Calculated properties

## Ti3Pd5 in Ibam, neutral vacant titanium site (Va_Ti) (next to 10 Pd and 2 Ti), calculated in a cell of 32 atoms
DFT (r2SCAN) results
density of states within about 0.4 eV of the Fermi level: 0.728 states/eV per atom

## YAg2Al in Fm-3m
TM results
remark: doubtful: the k-mesh, or the interpolation on it, may be too coarse
density of states within about 0.4 eV of the Fermi level: 0.459 states/eV per atom

## TiCrC2 in P63/mmc, neutral C vacancy, 32-atom cell
hybrid DFT (HSE06) results
density of states within about 0.4 eV of the Fermi level: 0.223 states/eV per atom

## CsCl-type RuSi in Pm-3m
SCAN results
density of states within about 0.4 eV of the Fermi level: 0.125 states/eV per atom

## tetragonal spinel MnV2O4 in I41/amd
WC results
remark: not the ground state
density of states within about 0.4 eV of the Fermi level: 0.749 states/eV per atom
spin polarisation near the Fermi level: 84.33 %
largest spin moment on one atom: 4.450 μB
observed: MnV2O4 (Fd-3m): ordered moment = 4.2 μB (for Mn, roughly, at 5 K, by neutron diffraction, on a powder)

## L12 TiPd3 in Pm-3m, W substituting for Ti, 1 in 8
MS-PBEl results
density of states within about 0.4 eV of the Fermi level: 0.903 states/eV per atom

## TiPtS4 in P-3m1, Cl substituting for S (next to 3 Ti), 1 in 16
vdW-DF2 results
density of states within about 0.4 eV of the Fermi level: 0.346 states/eV per atom

## Ta2WVS8 in P-6m2
r2SCAN-L results
remark: doubtful
density of states within about 0.4 eV of the Fermi level: 0.374 states/eV per atom

## Ti6Sn2O in P-3m1, neutral Ti vacancy, 27-atom cell
DFT (r2SCAN) results
density of states within about 0.4 eV of the Fermi level: 0.925 states/eV per atom

## D019 Ti3In in P63/mmc, aluminum substituting for titanium (Al_Ti), substitution level 1/18
DFT (PBEsol) results
density of states within about 0.4 eV of the Fermi level: 1.215 states/eV per atom

## HfTiBi in Pnma
SOGGA11 results
density of states within about 0.4 eV of the Fermi level: 0.818 states/eV per atom

## HfZrV4 in F-43m, neutral hafnium-on-vanadium antisite (Hf_V), calculated in a cell of 24 atoms
hybrid DFT (HSE06) results
density of states within about 0.4 eV of the Fermi level: 1.381 states/eV per atom

## NbWTe4 in P-3m1
r2SCAN+rVV10+SOC results
density of states within about 0.4 eV of the Fermi level: 0.443 states/eV per atom

## Nb3MoN4 in P-6m2, neutral Mo-on-Nb antisite (site 2 of 2), 32-atom cell
DFT (r2SCAN) results
density of states within about 0.4 eV of the Fermi level: 0.370 states/eV per atom

## SrLa3Pd4As4 in C2/m
DFT (r2SCAN) results
density of states within about 0.4 eV of the Fermi level: 0.229 states/eV per atom
shear modulus (Hill average): 38.02 GPa
Young's modulus (Hill average): 100.1 GPa
energy of mixing from LaPdAs and SrPdAs in the P63/mmc structure: -14.08 meV/atom
Poisson's ratio (Hill average): 0.317
longitudinal speed of sound in a polycrystal: 4.352 km/s

## W5Mo2C7 in P-6m2
rMGGAC results
density of states within about 0.4 eV of the Fermi level: 0.147 states/eV per atom

## Ni3Au2CuSn6 in P-3m1, neutral Cu-on-Sn antisite (site 2 of 3), 36-atom cell
r2SCAN+rVV10 results
density of states within about 0.4 eV of the Fermi level: 0.430 states/eV per atom

## ZrTe2 in C2/m, Sb substituting for Te, 1 in 24
HSE06+D3(BJ) results
density of states within about 0.4 eV of the Fermi level: 0.217 states/eV per atom

## Hf5ZrN5 in C2/m, neutral vacant hafnium site (Va_Hf) (site 1 of 3), calculated in a cell of 44 atoms
hybrid DFT (HSE06) results
density of states within about 0.4 eV of the Fermi level: 0.262 states/eV per atom

## Nb3Ir4Zn in P4/mmm, rhodium substituting for iridium (Rh_Ir) (next to 4 Ir and 8 Nb), substitution level 1/16
DFT (PBEsol) results
density of states within about 0.4 eV of the Fermi level: 0.775 states/eV per atom

## Hf4Co2SnSb in P-1
mBEEF results
density of states within about 0.4 eV of the Fermi level: 0.716 states/eV per atom

## TaIrRhZn in I-4m2
HISS results
density of states within about 0.4 eV of the Fermi level: 0.214 states/eV per atom

## beta-MoB2, scandium substituting for molybdenum (Sc_Mo), substitution level 1/8
r2SCAN+SOC results
density of states within about 0.4 eV of the Fermi level: 0.239 states/eV per atom

## SrAcFeO4 in I4mm, tin substituting for iron (Sn_Fe), substitution level 1/5
DFT (r2SCAN) results
density of states within about 0.4 eV of the Fermi level: 0.199 states/eV per atom
spin polarisation near the Fermi level: -95.34 %
net spin moment of the cell: 19 μB
largest spin moment on one atom: 3.874 μB

## SrRu2SiP in I4mm, Co substituting for Ru, 1 in 10
vdW-DF2 results
density of states within about 0.4 eV of the Fermi level: 0.411 states/eV per atom

## delta′-Ti2N, strontium substituting for titanium (Sr_Ti), substitution level 1/20
BLYP results
density of states within about 0.4 eV of the Fermi level: 0.609 states/eV per atom

## Ca2Pt2Ge in Fdd2, neutral Ge-on-Pt antisite, 30-atom cell
hybrid DFT (HSE06) results
density of states within about 0.4 eV of the Fermi level: 0.293 states/eV per atom

## Cd3SnSe4 in P4/mmm
hybrid DFT (HSE06) results
density of states within about 0.4 eV of the Fermi level: 0.098 states/eV per atom

## V3SiC in Cmcm
hybrid DFT (HSE06) results
density of states within about 0.4 eV of the Fermi level: 0.407 states/eV per atom

## L10 FePt in P4/mmm
r2SCAN+rVV10 results
density of states within about 0.4 eV of the Fermi level: 0.608 states/eV per atom
spin polarisation near the Fermi level: -54.83 %
largest spin moment on one atom: 3.283 μB
observed: ordered moment = 2.8 μB (for Fe, by neutron diffraction, on a bulk sample)

## CsCl-type CoSi, tungsten substituting for cobalt (W_Co), substitution level 1/16
DFT (r2SCAN) results
density of states within about 0.4 eV of the Fermi level: 0.289 states/eV per atom
spin polarisation near the Fermi level: -16.75 %
net spin moment of the cell: 12.66 μB
largest spin moment on one atom: 0.994 μB

## Sn4Ge5Si7 in Cm, lead substituting for silicon (Pb_Si) (site 1 of 7), substitution level 1/14
DFT (PBEsol) results
density of states within about 0.4 eV of the Fermi level: 0.113 states/eV per atom